## HfTiV₂O₈ in No. 21
PBEsol results
atomic volume: 11.6 A^3/atom

## Ga5AlP6 in Cm, -1% uniaxial strain along [010]
PET-MAD-S 1.6 (machine-learned potential) results
atomic volume: 20.2 A^3/atom

## rock-salt TiC in Fm-3m
PBEsol results
atomic volume: 9.9 A^3/atom
expt.: volume 10.13 Å³/atom (diffraction)

## zinc-blende GaAs in F-43m, -0.8% uniaxial strain along [110]
PBE results
atomic volume: 23.6 A^3/atom
expt.: unstrained GaAs (F-43m): volume 22.59 Å³/atom (diffraction)

## Zn₂SSe in No. 156, under biaxial strain of +1% in the (0001) plane
Stillinger-Weber (force field) results
atomic volume: 21.6 A^3/atom

## LuSi₂TaO₈ in No. 82, under biaxial strain of +2.4% in the (001) plane
PBE results
atomic volume: 10.2 A^3/atom

## TiTaNb₂Ru₄ in No. 38, under 2 GPa
r²SCAN results
atomic volume: 15.3 A^3/atom

## Zn₅S₃Se₂ in No. 8
LDA results
atomic volume: 19.9 A^3/atom

## Mn₃ZnTe₄ in No. 215
r²SCAN results
atomic volume: 31.4 A^3/atom

## AuAgGa₂ in No. 225
PBEsol results
atomic volume: 16.9 A^3/atom

## C40 chromium disilicide, under biaxial strain of -2.25% in the (0001) plane
PBE results
atomic volume: 11.6 A^3/atom
expt.: unstrained CrSi2 (P6422): volume 12.02 Å³/atom (diffraction)

## In₆AlAs₇ in No. 160
LAK results
atomic volume: 29.0 A^3/atom

## NbMoV₂Se₈ in No. 47
PBE results
atomic volume: 21.9 A^3/atom

## AlN (aluminum nitride) in No. 225
r²SCAN results
atomic volume: 8.2 A^3/atom
expt.: AlN (P63mc): volume 10.43 Å³/atom (diffraction)

## alpha-zirconium monosilicide in No. 62, under biaxial strain of -1.5% in the (010) plane
PBE results
atomic volume: 17.4 A^3/atom
expt.: unstrained ZrSi (Pnma): volume 17.41 Å³/atom (diffraction)

## MnNiGaSn in No. 216
AM05 results
atomic volume: 15.2 A^3/atom

## AgCrO₂ (silver chromite) in No. 12, under biaxial strain of -3% in the (100) plane
MACE-MPA-0 (machine-learned potential) results
atomic volume: 12.3 A^3/atom
expt.: unstrained AgCrO2 (R-3m): volume 11.90 Å³/atom (diffraction)

## Hf₂Zr₃O₁₀ in No. 166, under 4 GPa
PBE results
atomic volume: 10.9 A^3/atom

## InAl₂Bi₃ in No. 156
WC results
atomic volume: 34.0 A^3/atom

## Mo₃ReS₅Se₃ in No. 156
r2SCAN+D3(BJ) results
atomic volume: 18.7 A^3/atom

## CaMgF₂I₂ in No. 166
PET-MAD-S 1.6+D3(BJ) (machine-learned potential) results
atomic volume: 31.8 A^3/atom

## chalcopyrite magnesium germanium phosphide
SevenNet-l3i5 (machine-learned potential) results
atomic volume: 22.6 A^3/atom

## bcc tantalum metal
revPBE results
atomic volume: 18.5 A^3/atom
expt.: volume 18.01 Å³/atom (diffraction)

## Al₂PAs in No. 46
PBEsol results
atomic volume: 21.7 A^3/atom